First-principles data

| crystal | space group | system | method | remark | result | observed |
|---|---|---|---|---|---|---|
| ReSSe | P6̄m2, hexagonal | fixed WSSe cell | DFT-PBEsol | - | density of states within about 0.2 eV of the Fermi level 0.879 states/eV per atom; spin polarisation near the Fermi level 6.74 %; largest spin moment on one atom 0.138 μB | - |
| zirconium titanium tantalum silicide (ZrTiTa₂Si₂) | Amm2, orthorhombic | - | DFT-PBEsol | - | density of states within about 0.2 eV of the Fermi level 0.865 states/eV per atom | - |
| BaTi3O6 | P4/mmm | - | r2SCAN+rVV10 | - | density of states within about 0.2 eV of the Fermi level 0.275 states/eV per atom; spin polarisation near the Fermi level 57.12 %; largest spin moment on one atom 1.615 μB | - |
| InSe | - | sheet, +1.5% biaxial strain in its plane | HSE06@PBE | - | calculated smallest direct gap 1.796 eV | - |
| bismuth iron oxide (BiFeO₃) | R3m, rhombohedral | - | PBE+U | - | net moment 1.00 μB/atom | BiFeO3 (perovskite): saturation moment per atom = 0.01 μB (in a saturating field, 5 K, weak ferromagnetism of canted antiferromagnet, epitaxial film, SQUID magnetometry) |
| Ba2AlNbO6 | Fm-3m | - | DFT-PBEsol | - | volume 12.5 Å³/atom | - |
| vacancy-ordered double perovskite Cl₆Cs₂Ti | - | at 3 GPa | TASK | doubtful | hole mass (harmonic mean over directions) 1.609 m_e | - |
| lead zirconium titanium oxide (Pb₂ZrTiO₆) | P4mm, tetragonal | +2.4% (001) biaxial strain, out-of-plane dimension fixed | PET-OMat-S (machine-learned potential) | - | lowest optical phonon at the zone centre (negative if imaginary) -102.5 cm⁻¹ | - |
| Mg₂Se₃TeZn₂ | Pm, monoclinic | - | PET-OMAD-S (machine-learned potential) | - | shear modulus (Hill average) 17.36 GPa; Young's modulus (Hill average) 46.56 GPa | - |
| wurtzite InSb | P63mc | - | DFT-r2SCAN | - | bulk modulus 43 GPa | InSb (zincblende, F-43m): bulk modulus = 47 GPa |
| ordered Sb₂Se₁.₅S₁.₅ | Pmn2₁, orthorhombic | -1.6% (010) biaxial strain | PBE+D3(BJ) | - | longest distance from Se to its first shell of neighbours 3.018 Å; strain normal to the (010) plane 1.764 % | - |
| C | Fd-3m | - | PBEsol+D3(BJ) | - | volume 5.6 Å³/atom | volume = 5.67 Å³/atom (323 K, diffraction) |
| CHf₂N₂V | P3m1, trigonal | fixed Hf₂ZrCN₂ cell | DFT-PBEsol | - | density of states within about 0.2 eV of the Fermi level 0.452 states/eV per atom | - |
| ordered Mg₀.₅Zn₀.₅F₂ | Cmmm, orthorhombic | - | SevenNet-l3i5 (machine-learned potential) | without LO-TO splitting | top optical phonon 489 cm-1 | - |
| ordered W₀.₅Mo₀.₅Se₂ | - | two-dimensional structure | DFT-PBEsol | - | lattice constant a 3.269 Å; lattice constant b 5.663 Å; mean distance to the nearest neighbour 2.518 Å; height between the outermost atoms 3.338 Å; shortest distance from Mo to its first shell of neighbours 2.517 Å; longest distance from Mo to its first shell of neighbours 2.521 Å | - |
| beta-AlCo | - | - | EAM (force field) | - | volume 10.9 Å³/atom | - |